Computed values

## ZrPt2Se4Te2 (space group #156)
HSE06 results
remark: doubtful: it includes the strain energy of another functional's geometry
heat of formation: -0.74 eV/atom

## Ti5C4 (space group #87)
PBEsol results
mass per unit volume: 4.790 g/cm3
⟨dNN⟩: 2.062 Å
a-axis length: 6.823 Å
length of lattice vector c: 4.280 Å
average distance from the C site to its 6 nearest neighbors: 2.136 Å

## nitronium nitrate (nitrogen(V) oxide) (space group #194), 1 GPa
rev-vdW-DF2 results
atomic volume: 11.2 Å^3/atom
measured: N2O5 (P63/mmc) at ambient pressure: volume = 11.89 Å³/atom (diffraction)

## Pb2SnZnSe4 (space group Pm)
HSE06 results
mean radius of the first coordination shell around the selenium site: 2.703 Å

## C2H8FN4O4P (space group #9), uniaxially strained by -1% along [001]
DD-RSH-CAM results
theoretical direct band gap: 9.662 eV

## TiWO5 (space group #26), uniaxially strained by +1.5% along [100]
vdW-DF2 results
me*: 1.01 m₀

## C2H2N2S (space group #62)
r²SCAN+D3(BJ) results
me*: 1.79 m₀

## C2H8CdI2N4S2 (space group P21/c)
r²SCAN+D3(BJ) results
heat of formation: -0.40 eV/atom

## MnCdAl2 (space group I4/mmm)
HSE06 results
electronic density of states near the Fermi level (within about 0.4 eV): 0.246 states/eV per atom
maximum local spin moment: 3.849 Bohr magnetons

## Rb4PtAs2 (space group #166)
r²SCAN results
electronic density of states near the Fermi level (within about 0.2 eV): 0.979 states/eV per atom

## TaSn2S4Se2 (space group #156)
rev-vdW-DF2 results
mass per unit volume: 5.641 g/cm3
⟨dNN⟩: 2.622 Å
a-axis length: 3.550 Å
length of lattice vector c: 19.00 Å
average distance from the Sn site to its 6 nearest neighbors: 2.617 Å

## Co4Pd5PtNi2 (space group P1), P1 order with 25% unlike pairs
WC results
remark: doubtful: it includes the strain energy of another functional's geometry
total energy with respect to the P1 configuration with 40% unlike-atom pairs: -9.937 meV/atom

## L12 CrPt3, ε_biax = -3% in the (110) plane
WC results
net magnetization: 0.67 μ_B/atom
measured: unstrained CrPt3 (Cu3Au type, Pm-3m): saturation moment per atom = 0.545 μB (0 K, ordered state)

## Ba3NiN2O (space group #123)
SOGGA results
net magnetization: 0.25 μ_B/atom

## wurtzite-derived beryllium silicon nitride, under biaxial strain of -1.5% in the (010) plane, other dimensions fixed
PET-MAD-S 1.6 (machine-learned potential) results
total energy per atom referenced to zero strain: 7.340 meV/atom
avg. in-plane stress (+ = tension): -9.616 GPa

## TaP (space group I41md), +1.5% biaxial strain in the (100) plane
vdW-DF-cx results
total energy per atom referenced to zero strain: 6.887 meV/atom
avg. in-plane stress (+ = tension): 4.736 GPa

## SrTlO6Br (space group P312)
HSE06 results
a-axis length: 5.392 Å
length of lattice vector c: 5.193 Å

## CaIr2Al7 (space group #139)
PET-OMat-S (machine-learned potential) results
heat of formation: -0.52 eV/atom

## Ni2Ag4Cu3Sn3 (space group P3m1)
PBEsol results
electronic density of states near the Fermi level (within about 0.4 eV): 0.385 states/eV per atom

## Pd2AuAgSn4 (space group P-3m1), +1.5% uniaxial strain along [0001]
HSE06 results
atomic volume: 21.5 Å^3/atom

## Mg2Y3Al (space group #164)
HSE06 results
heat of formation: -0.29 eV/atom

## Ta5Ni (space group #123)
MACE-MPA-0 (machine-learned potential) results
c44: 45.28 GPa
Poisson's ratio from the Hill-averaged bulk and shear moduli: 0.397
vL (polycrystal): 4.114 km/s
transverse wave speed cT in a polycrystalline solid: 1.701 km/s
Debye temperature from elastic constants: 222.7 K

## AmO2 (space group Fm-3m), +2.25% biaxial strain in the (001) plane, other dimensions held
PBEsol+SOC results
maximum local spin moment: 4.885 Bohr magnetons
maximum on-site orbital magnetic moment (absolute value): 1.675 Bohr magnetons

## Al3NbO7 (space group #62)
MACE-MPA-0+D3(BJ) (machine-learned potential) results
min. optical phonon freq. at Γ (imag. as negative): -47.14 cm⁻¹